Computed values

BeO (I4/m), +1.5% biaxial strain in the (001) plane / PET-MAD-S 1.6+D3(BJ) (machine-learned potential) / volume per atom: 8.0 Å^3/atom; vs measured: unstrained BeO (P63mc): volume 6.90 Å³/atom (diffraction)
YAg2Zn2 intermetallic (I4/mmm, #139) / PET-OMat-S (machine-learned potential) / volume per atom: 19.7 Å^3/atom
ScCo2Sn intermetallic (Fm-3m, #225) / DFT (LDA) / volume per atom: 13.9 Å^3/atom; vs measured: volume 14.81 Å³/atom (diffraction)
calcium selenide CaSe2 (C2/c, #15) / DFT-HSE06 / volume per atom: 26.1 Å^3/atom
HfTaV4 intermetallic (F-43m, #216) / DFT-HSE06 / volume per atom: 15.3 Å^3/atom
hafnium titanium selenide HfTi2Se6 (P-31m, #162) / BEEF-vdW / volume per atom: 25.2 Å^3/atom
lanthanum selenide LaSe2 (Immm, #71), biaxial ε_∥ = +1.5%, (010) plane / MACE-MPA-0 (machine-learned potential) / volume per atom: 30.2 Å^3/atom
potassium rubidium bismuth fluoride KRb2BiF6 (R3, #146) / DFT-r2SCAN / volume per atom: 21.6 Å^3/atom; vs measured: KRb2BiF6 (Fm-3m): volume 20.56 Å³/atom (diffraction)
TaGe (I41md) / DFT (LDA) / volume per atom: 17.1 Å^3/atom
ordered Al2As0.5Sb0.5Bi (P2/m, #10) / DFT-HSE06 / volume per atom: 23.2 Å^3/atom
PdAuNiSn2 intermetallic (P3m1, #156), biaxial ε_∥ = +0.5%, (10-10) plane / DFT-r2SCAN / volume per atom: 18.4 Å^3/atom
Sr2IrCu intermetallic (R3m, #160) / DFT-HSE06 / volume per atom: 31.5 Å^3/atom